Simulation summary

Calculations on Sc2PbS in R3m with HSE06 yield a computed bandgap of 0.00 eV.
Calculations on V3Zn in Pm-3n with r2SCAN, from the Fermi surface yield a ⟨ħω_p⟩ of 2.53 eV.
Calculations on Mo5Cr11 in Pm with r2SCAN+rVV10 yield a ΔH_f of 0.12 eV/atom.
With HSE06, we obtain for Ag2BeSnS4 in I-42m a HSE06 conduction-band complexity factor of 1, a m_e* (HSE06, lightest direction) of 0.21 mₑ, a largest principal electron effective mass (HSE06) of 0.39 mₑ, a HSE06 minimum direct CB1–CB2 splitting near the CBM of 1.63 eV, an assured N_v*K* for electrons (HSE06) of 1 and an assured DOS mass m_d* for electrons from HSE06 of 0.24 mₑ.
With r2SCAN, harmonic, we obtain for BaCu2Te2 in Pnma a maximum phonon frequency (r2SCAN) of 167 cm-1, a lowest cell-doubling phonon frequency calculated with r²SCAN (doubled primitive cell, imaginary modes negative) of 17 cm-1 and an upper-to-lower edge frequency ratio of the lowest phonon band gap (r2SCAN, 1 if no gap) of 1.
Calculations on Sc5O in C2/c with Meep, on r2SCAN yield a dense L/S contrast of the mask of 94.6 % and a mask ΔBF between two pitches of 11.6 nm.
With r2SCAN, we obtain for RuCu2Ga7 in P4/mnc a bulk modulus B of 114 GPa.
Calculations on Ti2SnN in P63/mmc with r2SCAN yield a crystal density of 6.54 g/cm3, an energy above the convex hull of competing phases of 9 meV atom⁻¹, a cohesive energy per atom of 5.50 eV/atom and an electronic density of states at the Fermi level N(E_F) of 0.71 per eV per atom.
Calculations on MgMn2As2 in P-3m1 with r2SCAN (remark: without scattering by spins) yield a r2SCAN-BTE κ_l ∥ a at 300 K of 2.34 W/m-K, a phonon thermal conductivity along b at 300 K from r²SCAN Boltzmann transport calculations of 2.34 W/m-K, a lattice thermal conductivity κ_L in the c direction at 300 K from the phonon BTE with the r2SCAN functional of 1.94 W/m-K, a r2SCAN-BTE orientationally averaged lattice thermal conductivity at 300 K in the isotopically pure limit of 2.21 W/m-K and a maximum directional lattice thermal conductivity at 300 K from the Boltzmann transport equation with r2SCAN of 2.34 W/m-K.
Calculations on ZrNb2C3 in P-3m1 (spin-orbit: if heavy) with anisotropic Eliashberg theory in r2SCAN yield a superconducting transition temperature from anisotropic Eliashberg theory in r2SCAN, including any correction for spin-orbit coupling of 8.1 K.
With r2SCAN, we obtain for a (114) slab of La4Cu3O4S4 in I-42m a surface energy of 0.67 J/m2.
With r2SCAN+U, we obtain for GdCuO3 in R-3c a ΔH_f of -2.20 eV/atom.
Calculations on Ba2CuScO4 in P4/mmm with r2SCAN yield a bulk modulus B of 97 GPa.
With r2SCAN, we obtain for pyrophanite (MnTiO3) in R-3 (remark: without scattering by spins) a r2SCAN-BTE κ_l ∥ a at 300 K of 8.21 W/m-K, a phonon thermal conductivity along b at 300 K from r²SCAN Boltzmann transport calculations of 8.21 W/m-K, a lattice thermal conductivity κ_L in the c direction at 300 K from the phonon BTE with the r2SCAN functional of 7.16 W/m-K, a r2SCAN-BTE orientationally averaged lattice thermal conductivity at 300 K in the isotopically pure limit of 7.87 W/m-K and a maximum directional lattice thermal conductivity at 300 K from the Boltzmann transport equation with r2SCAN of 8.21 W/m-K.
Calculations on Y3GaS6 in Cmc21 with AMSET without the carriers' screening of phonons (r2SCAN's bands fitted to HSE06's, with spin-orbit coupling) yield a fraction of electron scattering due to polar phonons in the pure crystal at 900 K of 97 %, an n-type power factor anisotropy at 900 K (AMSET, best-axis peak over worst-axis value at the same doping) of 2.9, a peak n-type thermoelectric power factor S²σ at 900 K along the most favorable axis, from AMSET of 10.7 μW/(cm K²), an electrical conductivity at an electron concentration of 10¹⁹ cm⁻³ and 900 K (AMSET) of 5 S/cm and an electron mobility at n = 10¹⁹ cm⁻³ and 900 K (AMSET) of 3 cm² V⁻¹ s⁻¹.
With AMSET (on r2SCAN's bands), we obtain for orthorhombic GeS in Pnma an electron mobility in the photodiode of 138.9 cm² V⁻¹ s⁻¹ and a μ_p in the photodiode of 30.8 cm² V⁻¹ s⁻¹.
With HSE06, we obtain for Tl2BeSnTe4 in I-42m a computed smallest valence-to-conduction band separation at the same k-point of 0.95 eV.
With r2SCAN+U, we obtain for ferroelectric NaNO2 (without spin polarization) a computed bandgap of 2.86 eV. Measurements on NaNO2 (Imm2) find an optical gap of 3.14 eV (293 K).
Calculations on Pd3Zn in I4/mmm with r2SCAN yield a bulk modulus B of 170 GPa.
Calculations on a (100) slab of NaTl in Fd-3m with r2SCAN yield a surface energy of 0.39 J/m2.
With r2SCAN, we obtain for a (10-11) slab of Zr2Fe3Ge in P63/mmc a surface energy of 2.29 J/m2.
With r2SCAN+rVV10, we obtain for Ni4InSb in Cmcm a ratio of the two largest principal plasma energies (smaller/larger) of 0.94, a solar absorptance α_s (flat surface) of 38 %, a light transmittance τ_v of a layer of thickness 200 nm under daylight illumination of 0.00 %, a −ε_1/ε_2 at 555 nm of 0.36, a reflectivity at 555 nm of 57 % and a reflectance difference between polarizations at 555 nm of 7 points.
Calculations on LaNi4P3 in P4/mmm with PBEsol yield a mean atomic volume of 14.1 Å3/atom.
With r2SCAN+rVV10, we obtain for MgCd2Te3 in Cc a bulk modulus B of 41 GPa.
With phonons alone in PBEsol, with the spins held in order, at 300 K, we obtain for YMn4Ga4Al4 in I4/mmm an electron mean free path due to electron-phonon scattering at 300 K of 4.6 nm and a ρ_ph(300 K) of 42.84 μΩ-cm.
Calculations on Cu2ZnSiSeS3 in Cm with r2SCAN yield a net magnetization of 0.00 μ_B/atom.
With HSE06, we obtain for BaBiBS4 in P-1 a computed bandgap of 2.77 eV. In experiments on BaBiBS4 (C2/m), the band gap is 2.34 eV (experimental value quoted from Geng et al.).
With r2SCAN+U, we obtain for a (211) slab of K2NiO2 in I4/mmm a surface energy of 0.33 J/m2.
Calculations on Mg2Ti3O8 in P31c with r2SCAN+rVV10 yield a bulk modulus B of 135 GPa.
With r2SCAN+rVV10, we obtain for a (112) slab of CuHg2Te3 in Imm2 a surface energy of 0.39 J/m2.
With HSE06+D3, we obtain for hexagonal ZnTiO3 a computed bandgap of 4.89 eV. In the lab, it shows a band gap of 3.1 eV.
With r2SCAN+U, we obtain for Zn2W3O8 in P63mc a net magnetization of 0.00 μ_B/atom.